Computed values

Q: What does r²SCAN give for BiPdSn<sub>2</sub>Sr (space group #107)?
A: The density is 7.63 g/cm3, the energy above the lowest-energy combination of other phases is 79 meV/atom, the cohesive energy of the solid is 3.47 eV/atom and the DOS(E<sub>F</sub>) is 0.20 per eV per atom.

Q: What does HSEsol give for NNaSn (space group #186)?
A: The cell volume per atom is 17.0 A^3/atom.
When NNaSn (P63mc) is measured, the volume is 17.44 Å³/atom (220 K, diffraction).